Calculated properties

With rigid-ion Morse (force field), we obtain for orthorhombic Mg2SnO4 [No. 55] a shear modulus (Hill average) of 75.41 GPa, a Young's modulus (Hill average) of 192.7 GPa, an energy relative to the Imma structure of -9.72 meV/atom, a Poisson's ratio (Hill average) of 0.278, a longitudinal speed of sound in a polycrystal of 7.061 km/s and a transverse speed of sound in a polycrystal of 3.918 km/s. In experiments on Mg2SnO4 (spinel, Fd-3m), the longitudinal speed of sound is 6.83 km/s (polycrystal) and the transverse speed of sound is 3.91 km/s (polycrystal).

Calculations on HfZr2TiO8 [I-42m] with SevenNet-0+D3(BJ) (machine-learned potential) yield an energy of formation of -3.39 eV/atom.

With GGA-PBEsol, we obtain for cubic LaIn3 [No. 221] a density of 7.755 g/cm³, a mean distance to the nearest neighbour of 3.320 Å, a lattice constant a of 4.695 Å and a mean distance from the La site to its 12 nearest neighbours of 3.320 Å. As measured, it has a = 4.739 Å.

Calculations on tetragonal BeZn4Se5 [No. 119] with GGA-PBE yield an energy of formation of -0.70 eV/atom.

Calculations on trigonal ordered Ga0.75Al0.25P0.5Sb0.5 [No. 156] with PET-MAD-S 1.6 (machine-learned potential) yield a shear modulus (Hill average) of 36.72 GPa, a Young's modulus (Hill average) of 92.21 GPa, an elastic constant C11 of 113.0 GPa, an elastic constant C12 of 41.09 GPa, an elastic constant C13 of 29.62 GPa and an elastic constant C33 of 140.1 GPa.

Calculations on rhombohedral Ti2NbTa2C5 [No. 160] with DFT-LDA yield a density of states within about 0.2 eV of the Fermi level of 0.304 states/eV per atom.

Calculations on RhPtCu2 [P4/mmm] (on the lattice of RhPtAl2) with GGA-PBE yield a net moment of 0.18 μB/atom.

Calculations on zinc-blende ZnS [F-43m] (-0.5% uniaxial strain along [110]) with GGA-PBE yield a theoretical smallest direct gap of 2.006 eV. Experimentally, unstrained ZnS (cubic, F-43m) has a band gap of 3.68 eV (298 K).

With MACE-MPA-0 (machine-learned potential), we obtain for hexagonal ZnAl2GeO6 [No. 187] an energy of formation of -2.11 eV/atom.

Calculations on tetragonal Fe6PtNi [No. 123] with PET-OMat-S (machine-learned potential) (remark: doubtful: it relaxed to a cell whose proportions differ from the given one's by over 8%) yield an energy of formation of -0.02 eV/atom.

With HSEsol, we obtain for Li2CrO4 [Cmcm] a theoretical smallest direct gap of 3.829 eV.

With r²SCAN, we obtain for LuYIn2O6 [P3m1] (at 9 GPa) a theoretical band gap of 2.40 eV.

With MACE-MPA-0 (machine-learned potential), we obtain for TaNbP2 [Imm2] (-0.5% uniaxial strain along [010]) a volume of 15.5 Å³/atom.

Calculations on orthorhombic Ga3PAs2 [No. 25] with GGA-PBEsol yield a theoretical smallest direct gap of 0.815 eV.

Calculations on B20 MnSi with DFT-LDA yield a net moment of 0.25 μB/atom. As measured, it has a saturation moment per atom of 0.2 μB (magnetization measurement).

Calculations on In4GaAlN6 [Cm] (-2% uniaxial strain along [001]) with GGA-PBE (remark: doubtful: it includes the strain energy of another functional's geometry) yield an energy relative to the unstrained cell of 5.844 meV/atom.

With rev-vdW-DF2, we obtain for hexagonal TaSnS4 [No. 187] (remark: without LO-TO splitting) a top optical phonon of 378 cm-1.

With SCAN, we obtain for BaCrSb2 [I4/mmm] (remark: not the ground state) a net moment of 0.99 μB/atom.

Calculations on shandite-type Ni3Pb2Se2 [No. 166] with PW91 yield a theoretical band gap of 0.00 eV.

With PBE+U, we obtain for rhombohedral LuTlSe2 [No. 166] a theoretical smallest direct gap of 1.754 eV.

With PBE+D3(BJ), we obtain for HfS2 [Pa-3] an energy relative to the octahedral (1T) structure of 242.6 meV/atom.

Calculations on cubic BaRuO3 with GGA-PBEsol yield a density of 7.567 g/cm³, a mean distance to the nearest neighbour of 2.153 Å, a lattice constant a of 3.976 Å and a mean distance from the Ru site to its 6 nearest neighbours of 1.988 Å. In experiments on it, a = 4.006 Å (powder X-ray diffraction).

Calculations on rhombohedral ordered SnS1.25Se0.75 [No. 160] (+1.6% biaxial strain in the (0001) plane, other dimensions held) with HSE06@PBE yield a theoretical band gap of 1.33 eV. Experimentally, unstrained SnS1.25Se0.75 (alloy, P-3m1) has an optical gap of 1.71 eV (300 K, piezoreflectance).

With r²SCAN, we obtain for orthorhombic Th2CeO6 [No. 71] (-1.6% uniaxial strain along [001]) a volume of 14.2 Å³/atom.

Calculations on cubic Ga4C [No. 215] with rev-vdW-DF2 yield a density of states within about 0.2 eV of the Fermi level of 0.327 states/eV per atom.

Calculations on gamma-Si3N4 [No. 227] (-0.8% biaxial strain in the (001) plane) with GFN1-xTB (tight binding) yield an energy relative to the unstrained cell of 1.895 meV/atom and a mean in-plane stress, positive in tension of -4.269 GPa.

With DFT-LDA, we obtain for monoclinic CuSbCl4 [No. 10] a density of 4.056 g/cm³, a mean distance to the nearest neighbour of 2.463 Å, a lattice constant a of 5.884 Å, a lattice constant b of 3.700 Å, a lattice constant c of 6.159 Å and a β of the conventional cell of 92.76 °.

With rev-vdW-DF2, we obtain for trigonal ordered KSnP0.5Sb0.5 [No. 156] a theoretical band gap of 0.31 eV.

With PET-OMat-S (machine-learned potential), we obtain for V6BiSb [P-6m2] a shear modulus (Hill average) of 21.81 GPa, a Young's modulus (Hill average) of 61.62 GPa, an elastic constant C11 of 158.4 GPa, an elastic constant C12 of 116.1 GPa, an elastic constant C13 of 64.47 GPa and an elastic constant C33 of 249.9 GPa.

Calculations on Pb2HfTiO6 [I4mm] (+1% biaxial strain in the (100) plane) with GGA-PBEsol (remark: doubtful) yield a mean electron mass of 0.55 m_e.

Calculations on trigonal PtCu2 [No. 164] with r²SCAN (remark: doubtful) yield a mean Fermi velocity of 8.828 10⁵ m/s.

Calculations on tetragonal Sr2TiSnO6 [No. 123] with r²SCAN yield a volume of 12.7 Å³/atom.